Ta3AlC (Pm-3m) / rev-vdW-DF2 / ν (Hill average): 0.484 / vL (polycrystal): 4.243 km s⁻¹ / isotropic aggregate VS: 0.757 km s⁻¹ / Debye temperature ΘD from the average sound velocity: 103.1 K
C (Fd-3m) / PBEsol / ν (Hill average): 0.077 / Vickers hardness predicted by an empirical model: 79.92 GPa / vL (polycrystal): 18.03 km s⁻¹ / isotropic aggregate VS: 12.20 km s⁻¹ / Debye temperature ΘD from the average sound velocity: 2230 K [observed: Poisson's ratio = 0.07 (diamond, indenter), Vickers hardness = 98.067 GPa (diamond), longitudinal speed of sound = 17.5 km/s (diamond), transverse speed of sound = 12.8 km/s (diamond), Debye temperature = 1860 K (diamond, approximate)]
antifluorite dilithium selenide (Fm-3m, #225) / PBEsol / ν (Hill average): 0.196 / vL (polycrystal): 4.923 km s⁻¹ / isotropic aggregate VS: 3.028 km s⁻¹ / Debye temperature ΘD from the average sound velocity: 383.0 K
ScAlN2 (P4/mmm), -1% uniaxial strain along [110] / PBEsol / ν (Hill average): 0.190 / vL (polycrystal): 10.60 km s⁻¹ / isotropic aggregate VS: 6.559 km s⁻¹ / Debye temperature ΘD from the average sound velocity: 1004 K
rock-salt zinc(II) oxide (Fm-3m, #225) / PBEsol / ν (Hill average): 0.335 / vL (polycrystal): 6.365 km s⁻¹ / isotropic aggregate VS: 3.168 km s⁻¹ / Debye temperature ΘD from the average sound velocity: 495.2 K [observed: ZnO (P63mc): Debye temperature = 440 K (calorimetric, adiabatic calorimetry below 20 K); ZnO (hexagonal, point group 6mm, P63mc): longitudinal speed of sound = 6400 m/s, or 6.4 km/s (single crystal, extensional mode); ZnO (wurtzite, P63mc): Poisson's ratio = 0.353 (single crystal, average computed from measured stiffnesses), transverse speed of sound = 2.857 km/s (single crystal, 298 K, Hill average from single-crystal constants, ultrasonic pulse)]
cubic strontium dichloride, at 0.5 GPa / PBEsol / ν (Hill average): 0.332 / vL (polycrystal): 4.347 km s⁻¹ / isotropic aggregate VS: 2.178 km s⁻¹ / Debye temperature ΘD from the average sound velocity: 241.8 K [observed: SrCl2 (fluorite, Fm-3m) at ambient pressure: Poisson's ratio = 0.313 (300 K, Hill average of single-crystal constants, pulse ultrasonic elastic constants), longitudinal speed of sound = 4.307 km/s (300 K, Hill average from single-crystal constants, resonance), transverse speed of sound = 2.173 km/s (298 K, isotropic Hill average from single-crystal constants, Brillouin scattering elastic constants), Debye temperature = 235.7 K (single crystal, 300 K, from elastic constants, isotropic Hill average from single-crystal elastic constants, ultrasonic pulse)]
C15 Laves phase BaPt2 / PBEsol / ν (Hill average): 0.325 / vL (polycrystal): 3.663 km s⁻¹ / isotropic aggregate VS: 1.865 km s⁻¹ / Debye temperature ΘD from the average sound velocity: 227.4 K
zinc-blende indium(III) phosphide (F-43m, #216), +1.2% uniaxial strain along [111] / PBEsol / ν (Hill average): 0.287 / vL (polycrystal): 4.761 km s⁻¹ / isotropic aggregate VS: 2.600 km s⁻¹ / Debye temperature ΘD from the average sound velocity: 292.9 K [observed: unstrained InP (F-43m): Poisson's ratio = 0.36, transverse speed of sound = 3.08 km/s, Debye temperature = 425 K (quoted as acoustic-phonon Debye temperature, approximate); unstrained InP (zincblende, F-43m): longitudinal speed of sound = 5.13 km/s (300 K)]
body-centered cubic elemental rubidium / r2SCAN (remark: doubtful) / ν (Hill average): 0.347 [observed: Poisson's ratio = 0.29 (bcc)]
L12 Ni3Ge (Pm-3m, #221) / PBEsol / ν (Hill average): 0.303 / vL (polycrystal): 6.084 km s⁻¹ / isotropic aggregate VS: 3.234 km s⁻¹ / Debye temperature ΘD from the average sound velocity: 484.4 K
zinc-blende cadmium(II) selenide, at 3 GPa / PBEsol / ν (Hill average): 0.405 / vL (polycrystal): 3.747 km s⁻¹ / isotropic aggregate VS: 1.495 km s⁻¹ / Debye temperature ΘD from the average sound velocity: 168.6 K [observed: CdSe (P63mc) at ambient pressure: Poisson's ratio = 0.38 (polycrystal, 295 K, from pulse-echo speeds of sound), longitudinal speed of sound = 3.63 km/s, transverse speed of sound = 1.54 km/s (300 K), Debye temperature = 182 K]
BeCl2 (beryllium dichloride) (P3_121, #152) / PBEsol (remark: doubtful) / ν (Hill average): 0.231
zinc-blende BP (F-43m), +1.12% shear strain between [110] and [001] / PBEsol / ν (Hill average): 0.135 / vL (polycrystal): 11.35 km s⁻¹ / isotropic aggregate VS: 7.372 km s⁻¹ / Debye temperature ΘD from the average sound velocity: 1065 K [observed: unstrained BP (F-43m): Poisson's ratio = 0.15 (polycrystal, derived from nanoindentation modulus and X-ray bulk modulus), Debye temperature = 985 K]
rock-salt NaBr (Fm-3m) / PBEsol / ν (Hill average): 0.263 / vL (polycrystal): 3.391 km s⁻¹ / isotropic aggregate VS: 1.924 km s⁻¹ / Debye temperature ΘD from the average sound velocity: 214.8 K [observed: Poisson's ratio = 0.254 (rock salt, 300 K, Hill average of single-crystal elastic constants, ultrasonic pulse), longitudinal speed of sound = 3.357 km/s (rock salt, 298 K, Hill average of single-crystal elastic constants, ultrasonic pulse), transverse speed of sound = 1.912 km/s (NaCl structure, polycrystal, derived from elastic constants and density, VRH average), Debye temperature = 225 K (from elastic constants at 4.2 K)]
Be5Pt (F-43m, #216) / PBEsol / ν (Hill average): 0.134 / vL (polycrystal): 7.256 km s⁻¹ / isotropic aggregate VS: 4.718 km s⁻¹ / Debye temperature ΘD from the average sound velocity: 748.0 K
zinc-blende beryllium selenide / PBEsol / ν (Hill average): 0.226 / vL (polycrystal): 5.920 km s⁻¹ / isotropic aggregate VS: 3.524 km s⁻¹ / Debye temperature ΘD from the average sound velocity: 453.0 K